- cubic TiPd7 in Fm-3m, at 3 GPa: r2SCAN density of states within about 0.2 eV of the Fermi energy 1.005 states/eV per atom, shear modulus (VRH average) 69.60 GPa, Young's modulus (Voigt–Reuss–Hill average) 187.8 GPa, c11 256.8 GPa, c12 182.4 GPa, c44 105.7 GPa
- tetragonal LuNb2Al4 in I4/mmm: HSEsol (remark: without LO-TO splitting) highest phonon wavenumber at q = 0 (without LO–TO splitting) 407 cm⁻¹
- orthorhombic CoNiFe6 in Cmmm, +6.75% shear strain between [010] and [100]: PBEsol density of states within about 0.2 eV of the Fermi energy 0.981 states/eV per atom, DOS spin polarization near EF -9.73 %, largest local magnetic moment (spin contribution) 2.437 μB, ΔE vs. the undeformed cell 21.94 meV/atom, τ 9.785 GPa
- trigonal Mg2Sc2S3Te2 in P-3m1: HSE12 calculated minimum direct band gap 3.005 eV
- calcite-type FeBO3, -2% uniaxial strain along [0001]: r2SCAN cell length a 4.644 Å, c-axis lattice parameter 14.16 Å, density ρ 4.320 g/cc, nearest-neighbor distance averaged over all atoms 1.507 Å, minimum distance from Fe to its nearest neighbors 2.019 Å, distance from iron to the furthest atom in its first coordination sphere 2.019 Å [expt.: unstrained FeBO3 (rhombohedral calcite structure, R-3c): a = 4.626, c = 14.493 Å (single crystal); unstrained FeBO3 (trigonal, R-3c): density 4.28 g/cm³ (298 K, X-ray density)]
- hexagonal TiRuSi in P-62m: r2SCAN density of states within about 0.2 eV of the Fermi energy 0.570 states/eV per atom
- tetragonal Y2MnPt4As3 in P-4m2: HSE06 (remark: doubtful: it includes the strain energy of another functional's geometry) formation energy per atom -1.00 eV atom⁻¹
- Ag3AuHg2O8 in P-1, -1% uniaxial strain along [100]: HSE06 distance from mercury to the furthest atom in its first coordination sphere 2.592 Å, mean strain normal to the load axis 0.364 %
- monoclinic FeSeO in P2_1/c, +2.4% biaxial strain in the (100) plane, other dimensions held: r2SCAN ΔE vs. the undeformed cell 16.24 meV/atom, mean in-plane stress (negative in compression) 8.684 GPa
- orthorhombic LuSe3 in Cmcm, on the lattice of ScSe3: r2SCAN+D3(BJ) density of states within about 0.2 eV of the Fermi energy 0.158 states/eV per atom
- triclinic Mg4TiSnO8 in P-1, -1.5% biaxial strain in the (001) plane: PET-OMat-S (machine-learned potential) ΔE vs. the undeformed cell 4.321 meV/atom, mean in-plane stress (negative in compression) -3.795 GPa
- monoclinic Ca4Ni4Al in C2/m: PBEsol formation energy per atom -0.22 eV atom⁻¹
- orthorhombic MnPdP in Pmmn, spins up-down-up-down: PBEsol calculated energy band gap 0.00 eV
- Hf2N2Se in P63/mmc, -0.8% biaxial strain in the (0001) plane: mBJ reciprocal of the direction-averaged inverse hole effective mass 0.462 m_e
- rhombohedral Ge7Si2C in R3m: PET-OMat-S (machine-learned potential) lowest zone-center optical phonon frequency (negative if imaginary) 48.57 cm⁻¹
- Co5AlCu in I4mm, +1.6% biaxial strain in the (001) plane: MACE-MPA-0 (machine-learned potential) V/N 11.4 A^3/atom
- triclinic Li7Sn in P-1: r2SCAN elastic-constant Debye temperature TD 291.8 K
- LiBa2AuAs2 in P-6m2: PBEsol density ρ 6.602 g/cc, nearest-neighbor distance averaged over all atoms 2.891 Å, cell length a 4.543 Å, c-axis lattice parameter 8.842 Å, Au-site bond length averaged over the 3 nearest neighbours 2.623 Å
- tetragonal RbMg4Bi3 in P4/mmm: HSE06 calculated energy band gap 1.03 eV
- trigonal KNaZnCdBiSb in P3m1: HSE06 density of states within about 0.2 eV of the Fermi energy 0.029 states/eV per atom
- monoclinic Pd2TeSeO6 in Cm, +2% uniaxial strain along [010]: GW (G0W0@HSE06) calculated minimum direct band gap 3.129 eV
- rhombohedral Tl3AsSe3 in R3m, +0.75% uniaxial strain along [1-100]: PBEsol V/N 27.9 A^3/atom [expt.: unstrained Tl3AsSe3 (R3m): volume 28.50 Å³/atom (diffraction)]
- La2Pd4Al3Si in P-4m2, +0.8% biaxial strain in the (100) plane: HSE06 V/N 19.5 A^3/atom
- Ir3Si2 in P-3m1, -1% biaxial strain in the (0001) plane: r2SCAN+rVV10 density of states within about 0.2 eV of the Fermi energy 0.194 states/eV per atom
- trigonal Na2SrMnP2O8 in P-3m1: r2SCAN (remark: doubtful) reciprocal of the direction-averaged inverse hole effective mass 3.436 m_e
- tetragonal EuNi2Sb2 in I4/mmm: LDA magnetization M 1.37 μ_B/atom
- FeSCl7 in P1: PET-OMat-S+D3(BJ) (machine-learned potential) (remark: without LO-TO splitting) highest phonon wavenumber at q = 0 (without LO–TO splitting) 451 cm⁻¹
- orthorhombic La2Ni3 in Cmce: LDA V/N 17.9 A^3/atom [expt.: volume 19.68 Å³/atom (diffraction)]
- monoclinic Ba5SnS6 in C2/m, +1.5% biaxial strain in the (100) plane: HSE06 calculated energy band gap 2.67 eV
- Cd5HgSe4Te2 in P3m1: PET-OMat-S+D3(BJ) (machine-learned potential) V/N 30.8 A^3/atom
- orthorhombic BaLaAgS3 in Cmcm: WC V/N 25.4 A^3/atom
- monoclinic ordered Cd0.5Hg0.5S in Cm: r2SCAN V/N 25.7 A^3/atom